hydrophilite (calcium chloride) / PBE+D3 / lattice parameter a: 6.148 angstrom / cell length b: 6.453 angstrom / c: 4.133 angstrom; vs measured: a = 6.24, c = 4.2 Å (on the paper's own axes)
Cu2CoSnS4 (I-42m) / PBE+D3 (remark: D3 may have made this false) / lattice parameter a: 5.345 angstrom / c: 10.562 angstrom; vs measured: a = 5.4, c = 10.796 Å (stannite, powder XRD)
orthorhombic gadolinium manganite / DFT-PBE / lattice parameter a: 5.956 angstrom / cell length b: 7.419 angstrom / c: 5.345 angstrom; vs measured: a = 5.318, b = 5.866, c = 7.431 Å (orthorhombic distorted perovskite (Pbnm), single crystal, Pbnm setting, on the paper's own axes)
orpiment (arsenic trisulfide) (P21/c) / revPBE (remark: it relaxed far from the starting structure) / lattice parameter a: 5.007 angstrom / cell length b: 14.432 angstrom / c: 12.396 angstrom / unit cell parameter beta: 113.74 deg; vs measured: a = 4.22, b = 9.57, c = 11.46 Å (monoclinic layered orpiment, powder XRD, on the paper's own axes)
monoclinic Pb4(BO3)2(SO4) (P21/c) / MS2 / lattice parameter a: 6.955 angstrom / cell length b: 15.907 angstrom / c: 9.524 angstrom / unit cell parameter beta: 109.55 deg
Pt (platinum) / MS2 / lattice parameter a: 3.907 angstrom; vs measured: a = 3.92 Å (cubic)
CsCdInTe3 (C2/c) / rVV10 / lattice parameter a: 12.737 angstrom / cell length b: 12.737 angstrom / c: 24.770 angstrom / unit cell parameter beta: 97.41 deg
orthorhombic Ba2In2Se5 (Pbca) / BLYP / lattice parameter a: 12.836 angstrom / cell length b: 14.231 angstrom / c: 13.772 angstrom; vs measured: a = 12.225, b = 13.657, c = 13.182 Å (diffraction, on the paper's own axes)
hcp dysprosium / MS2 / lattice parameter a: 3.562 angstrom / c: 5.541 angstrom; vs measured: a = 3.585, c = 5.659 Å (hcp, 293 K)
Fe2Ge3 (P-4c2) / rVV10 / lattice parameter a: 5.590 angstrom / c: 9.083 angstrom; vs measured: a = 5.599, c = 8.953 Å (single crystal, 298 K, single-crystal X-ray diffraction)
cubic Ba2ZnWO6 (barium zinc tungstate) (Fm-3m) / optB88-vdW / lattice parameter a: 8.164 angstrom; vs measured: a = 8.118 Å (powder XRD)
rutile nickel fluoride / RPBE / lattice parameter a: 4.809 angstrom / c: 3.137 angstrom; vs measured: a = 4.651, c = 3.084 Å (tetragonal)
C14 zirconium dialuminide (P63/mmc) / revPBE / lattice parameter a: 5.323 angstrom / c: 8.805 angstrom; vs measured: a = 5.282, c = 8.748 Å (Zn2Mg type)
half-Heusler LaPdBi / revPBE+D3 / lattice parameter a: 6.827 angstrom; vs measured: a = 6.82 Å
cubic lutetium dihydride / DFT-PBE / lattice parameter a: 5.019 angstrom; vs measured: a = 5.033 Å (cubic fluorite-type, powder)
xenotime yttrium phosphate / r2SCAN0 / lattice parameter a: 6.871 angstrom / c: 5.997 angstrom; vs measured: a = 6.885, c = 5.982 Å
orthorhombic BaTm2ZnO5 (Pnma) / BLYP / lattice parameter a: 12.413 angstrom / cell length b: 5.751 angstrom / c: 7.152 angstrom; vs measured: a = 12.258, b = 5.684, c = 7.01 Å (diffraction, on the paper's own axes)
rhombohedral Rh2O3 (rhodium(III) oxide) (R-3c) / vdW-DF2 / lattice parameter a: 5.319 angstrom / c: 14.272 angstrom; vs measured: a = 5.108, c = 13.87 Å (corundum, low-temperature modification)
orthorhombic LaAl (Cmcm) / rVV10 / lattice parameter a: 9.539 angstrom / cell length b: 7.766 angstrom / c: 5.787 angstrom
rhombohedral Cr2(SO4)3 (chromium(III) sulfate) (R-3) / AM05 / lattice parameter a: 8.185 angstrom / c: 22.079 angstrom; vs measured: a = 8.132, c = 21.943 Å (hexagonal)
tetragonal CsAuCl3 perovskite (I4/mmm) / vdW-DF2 / lattice parameter a: 7.672 angstrom / c: 11.199 angstrom; vs measured: a = 7.495, c = 10.88 Å (tetragonal distorted perovskite, powder X-ray diffraction)
BaLa2In2S7 (Pbam) / DFT (LDA) / lattice parameter a: 11.367 angstrom / cell length b: 12.129 angstrom / c: 4.014 angstrom
monoclinic NaSb (P21/c) / HSEsol / lattice parameter a: 6.733 angstrom / cell length b: 6.288 angstrom / c: 12.368 angstrom / unit cell parameter beta: 117.52 deg; vs measured: a = 6.8, b = 6.34, c = 12.48 Å (experimental cell quoted from Crystal Structures 1, on the paper's own axes)
monoclinic H3PO4 (phosphoric acid) (P21/c) / HSEsol / lattice parameter a: 5.864 angstrom / cell length b: 4.724 angstrom / c: 11.981 angstrom / unit cell parameter beta: 97.20 deg